Computed values

At the r²SCAN level, tetragonal intermetallic SrRh2Sn2 [P4/nmm, No. 129] shows a volume of 22.2 Å³ per atom.

At the r²SCAN level, orthorhombic Nb3HfV2GeSi2 [Amm2, No. 38] shows a volume of 16.0 Å³ per atom.

At the optPBE-vdW level, rhombohedral Ni2TeSe3 [R-3m, No. 166] shows a volume of 21.3 Å³ per atom.

According to SevenNet-l3i5 (machine-learned potential), SrCaIrPtSn4 [Amm2] has a volume of 24.3 Å³ per atom.

According to EAM (force field), tetragonal intermetallic Zr5Fe4Co [P4/mmm, No. 123] has a volume of 15.7 Å³ per atom.

According to r2SCAN+rVV10, monoclinic intermetallic Sc2Mn3Zn3Cd [Cm, No. 8] has a volume of 14.8 Å³ per atom.

According to SOGGA, rhombohedral intermetallic TaRh3 [R-3m, No. 166] has a volume of 14.1 Å³ per atom. Experimentally, TaRh3 (Pm-3m) has a volume of 14.38 Å³/atom (diffraction).

At the SevenNet-0 (machine-learned potential) level, MnNi6Ga [P4/mmm] shows a volume of 11.3 Å³ per atom.